Cs2SiBrI5 (space group I4mm) | GGA-PBE | formation enthalpy: -1.22 eV/atom
AgInClBr (space group Amm2) | DFT-LDA | calculated minimum direct band gap: 1.670 eV
GeSi7 (space group R3), +0.8% biaxial strain in the (0001) plane | GGA-PBE (remark: doubtful) | density of electronic states g(E) within roughly 0.2 eV on either side of the Fermi level: 0.094 states/eV per atom
VSnS3Se (space group P3m1) | PBE+D3(BJ) | magnetic moment per atom: 0.18 μB per atom
TiTa2NbN4 (space group R3m), 4 GPa | GGA-PBE | density of electronic states g(E) within roughly 0.2 eV on either side of the Fermi level: 0.435 states/eV per atom
Fe2CoPd (space group P4/mmm), +1.5% shear strain between [100] and [001] | EAM (force field) | energy relative to the unstrained structure: 0.728 meV per atom | shear component of the stress tensor: 1.244 GPa
GeSi5C6 (space group P3m1), on the lattice of SnSi5C6 | DFT-LDA | electron effective mass m*: 0.46 m_0
wurtzite GaN (space group P63mc), +2.4% uniaxial strain along [1-100], other dimensions held | GW (G₀W₀@PBEsol) | calculated minimum direct band gap: 2.827 eV [experimental value: unstrained GaN (wurtzite, P63mc): band gap 3.4 eV (at Γ)]
InS (indium(II) sulfide) (space group P63/mmc), lattice parameters set to InSe values | HSE06@PBE | calculated minimum direct band gap: 1.104 eV [experimental value: unstrained InS (Pnnm): smallest direct gap 2.44 eV (single crystal, 300 K, optical measurements)]
Ba4Zr3PbO12 (space group Im-3m) | MACE-MPA-0 (machine-learned potential) | volume: 15.7 Å3/atom
Ca2SiCO6 (space group R32) | HSE | calculated band gap: 5.58 eV
MoReS4, 2D slab, in-plane ε_xx = ε_yy = -0.8% | PET-OMAD-S (machine-learned potential) | energy relative to the unstrained structure: 1.433 meV per atom | mean in-plane 2D stress (positive = tensile): -1.046 N/m